Calculated properties

Calculations on Si₃N₄ (Fd-3m) (at the lattice parameters of Ge₃N₄) with GGA-PBEsol yield an average nearest-neighbor distance ⟨d_NN⟩ of 1.931 Å and a mean radius of the first coordination shell around the silicon site of 1.968 Å. With PBE+D3(BJ), we obtain for 2H-WSe₂ a cell volume per atom of 19.9 A^3/atom. When WSe2 (P63/mmc) is measured, the volume is 20.15 Å³/atom (diffraction). Calculations on Li₄NiPdAs₄ (C2/m) (+1% (001) biaxial strain, out-of-plane dimension fixed) with PET-OMAD-S (machine-learned potential) yield a strain energy of 1.445 meV per atom and a direction-averaged in-plane stress σ_ip (positive for tension) of 1.315 GPa. With r²SCAN, we obtain for CoNiZn₂O₄ (C2/m) a largest atomic spin magnetic moment of 2.660 μB. With DFT-LDA, we obtain for Ti₂NbCN₂ (Imm2) (at the lattice parameters of Ti₂HfCN₂) a mean density of states in a window of roughly ±0.2 eV centred on E_F of 0.386 states/eV per atom. With PBE+D3, we obtain for PbZn₃Se₂Te₂ (Cm) (+2.4% (010) biaxial strain, out-of-plane dimension fixed) a computed bandgap energy of 0.96 eV. With GGA-PBEsol, we obtain for Cs₆NiCdO₂ (P-6m2) (biaxial ε_∥ = -0.5%, (10-10) plane) a largest atomic spin magnetic moment of 1.047 μB. With PBEsol+D3(BJ), we obtain for In₂Al₂As₃Bi (Pm) a ΔH_f of -0.10 eV/atom. With GGA-PBEsol, we obtain for LuAgSe₂ (P2₁2₁2₁) (uniaxially strained by +2.4% along [100]) a strain energy of 1.919 meV per atom and an axial stress under uniaxial loading (tensile positive) of 1.150 GPa. Calculations on Ni₂AuSn (Fm-3m) with revPBE yield a cell volume per atom of 15.0 A^3/atom. Calculations on HfSiGe₂ (P-4m2) with DFT-LDA yield a mean density of states in a window of roughly ±0.2 eV centred on E_F of 0.486 states/eV per atom and an average Fermi velocity of 3.034 10⁵ m/s. With HSE, we obtain for cubic CoZrF₆ (Fm-3m) a largest atomic spin magnetic moment of 2.792 μB.